Computed values

Within mTASK, Ta3N5 (space group Cmcm) (+3% uniaxial strain along [001], other dimensions held) is found to have a calculated lowest direct band-gap energy E_dir of 2.196 eV.
Within DFT (r2SCAN), the strontium indium arsenide SrIn2As2 (space group R-3m, #166) (lattice fixed to that of SrAl2As2) is found to have a calculated lowest direct band-gap energy E_dir of 0.789 eV.
delafossite GaCuO2 (space group R-3m, #166) was studied in hybrid DFT (HSE06), where its calculated lowest direct band-gap energy E_dir equals 3.826 eV. Measurements on GaCuO2 (Pna21) find a band gap of 1.47 eV (powder, diffuse reflectance absorption edge).
Mg5Ni3O8 (space group R-3m) (spins 120° order) was studied in DFT-PBEsol (remark: doubtful), where its calculated lowest direct band-gap energy E_dir equals 1.170 eV.
Within DFT (LDA), the tin mercury selenide SnHg3Se4 (space group I-42m, #121) ([100] axis strained uniaxially by +1%) (remark: doubtful: the gap is so narrow that the bands may be crossed or inverted) is found to have a calculated lowest direct band-gap energy E_dir of 0.999 eV.
Within mTASK, LaAlSiO (space group P63mc, #186) is found to have a calculated lowest direct band-gap energy E_dir of 1.735 eV.
C5OsSe5 (space group C2/c) was studied in hybrid DFT (HSE06), where its calculated lowest direct band-gap energy E_dir equals 1.893 eV and its directionally averaged hole effective mass (harmonic mean) equals 1.053 m_0.
C8H10N2O3 (space group Cc) (at 4 GPa) was studied in HSE06+D3(BJ), where its calculated lowest direct band-gap energy E_dir equals 3.335 eV.
the potassium selenide K2Se5 (space group C2/m, #12) was studied in hybrid DFT (HSE06), where its calculated lowest direct band-gap energy E_dir equals 1.918 eV and its directionally averaged hole effective mass (harmonic mean) equals 0.503 m_0.
Within optB86b-vdW, AtBr2Cl (space group Cmc21, #36) is found to have a calculated lowest direct band-gap energy E_dir of 1.141 eV.
Within HSE03, Ti2Zr2S7Se (space group P3m1, #156) (lattice fixed to that of Hf2Zr2S7Se) is found to have a calculated lowest direct band-gap energy E_dir of 0.726 eV and a median energy of optical transitions of 3.646 eV.
Within hybrid DFT (HSE06), InAl7As7P (space group Cm) (+3% biaxial strain in the (100) plane, other dimensions held) is found to have a calculated lowest direct band-gap energy E_dir of 2.030 eV.
Within HLE16, CS2 (space group Cmce) (-2.4% biaxial strain in the (001) plane) is found to have a calculated lowest direct band-gap energy E_dir of 3.787 eV.
Within WC, MgGa2Se2S2 (space group C2, #5) (lattice fixed to that of MgAl2Se2S2) is found to have a calculated lowest direct band-gap energy E_dir of 1.546 eV.
C2H16B9N (space group P21, #4) was studied in DD-PBE0, where its calculated lowest direct band-gap energy E_dir equals 5.775 eV.
C38H52N2S2 (space group P-1) was studied in r²SCAN+D3(BJ) (remark: doubtful: the cell isn't fully relaxed), where its calculated lowest direct band-gap energy E_dir equals 1.913 eV.
C10H10Br4N2Pt (space group C2/m, #12) (lattice fixed to that of C10H10Cl4N2Pt) was studied in optB88-vdW, where its calculated lowest direct band-gap energy E_dir equals 0.705 eV.
the lithium silver selenide Li5AgSe4 (space group C2/m, #12) was studied in hybrid DFT (HSE06) (remark: doubtful), where its calculated lowest direct band-gap energy E_dir equals 1.101 eV.
SrTaSbO6 (space group P312, #149) was studied in hybrid DFT (HSE06), where its calculated lowest direct band-gap energy E_dir equals 4.807 eV.
Within PBE0, the calcium lead telluride CaPb2Te3 (space group I4/mmm, #139) is found to have a calculated lowest direct band-gap energy E_dir of 2.214 eV.
Hg4ZnSeTe4 (space group I-4m2, #119) ((001) plane strained biaxially by -2%) was studied in hybrid DFT (HSE06), where its calculated lowest direct band-gap energy E_dir equals 0.174 eV.
Mo2S2SeTe (space group P3m1, #156) ((0001) plane strained biaxially by -2%) was studied in GW (G₀W₀@PBE), where its calculated lowest direct band-gap energy E_dir equals 1.683 eV.
Within hybrid DFT (HSE06), TiSiO4 (space group Cmmm, #65) (lattice fixed to that of GeSiO4) is found to have a calculated lowest direct band-gap energy E_dir of 2.760 eV.
C13H10N4O5 (space group C2, #5) (pressure: 0.5 GPa) was studied in HISS, where its calculated lowest direct band-gap energy E_dir equals 3.269 eV.
Cd7S5Se2 (space group C2/m, #12) was studied in hybrid DFT (HSE06) (remark: doubtful), where its calculated lowest direct band-gap energy E_dir equals 1.060 eV.
Within DFT-PBEsol, wurtzite MgTe (space group P63mc, #186) ([11-20] axis strained uniaxially by -3%) is found to have a calculated lowest direct band-gap energy E_dir of 2.292 eV. In the lab, unstrained MgTe (β, wurtzite, P63mc) shows a band gap of 3.49 eV (direct).
Within DD-RSH-CAM+SOC, NaP3O4Br2 (space group Amm2, #38) is found to have a calculated lowest direct band-gap energy E_dir of 2.385 eV.
the strontium copper oxide Sr2Cu2O5 (space group Pbam, #55) (ε = +2.4% along [100], all other strain components zero) was studied in hybrid DFT (HSE06) (remark: doubtful), where its calculated lowest direct band-gap energy E_dir equals 0.781 eV.
Within M08-HX, the zinc niobium vanadium oxide ZnNbVO6 (space group Cm, #8) is found to have a calculated lowest direct band-gap energy E_dir of 7.431 eV.
Within rVV10, C6H12N4O8Sn (space group P-1, #2) is found to have a calculated lowest direct band-gap energy E_dir of 2.784 eV.
chalcopyrite LiInSe2 was studied in hybrid DFT (HSE06), where its calculated lowest direct band-gap energy E_dir equals 2.633 eV. Measurements on LiInSe2 (Pna21) find a band gap of 2.86 eV.
Within GLLB-SC, Sr5N2SeS (space group Cm) is found to have a calculated lowest direct band-gap energy E_dir of 2.546 eV.